DFT results

Within PET-OMat-S (machine-learned potential), CoNiAl2 in Fm-3m, #225 is found to have a cell volume per atom of 11.9 Å³/atom.
In the lab, NO2 (P21/c) at ambient pressure shows a volume of 13.54 Å³/atom (228 K, diffraction). Within HSE06+D3, NO2 in P-1, #2 (external pressure of 1.5 GPa) is found to have a cell volume per atom of 12.1 Å³/atom.
Within SevenNet-0 (machine-learned potential), CeZnIn in P6_3/mmc, #194 (+0.75% (11-20) biaxial strain) is found to have a cell volume per atom of 23.6 Å³/atom.
Experimentally, SnO2 (P42/mnm) has a volume of 11.97 Å³/atom (diffraction). Within HSE06, SnO2 in I-42d, #122 is found to have a cell volume per atom of 23.3 Å³/atom.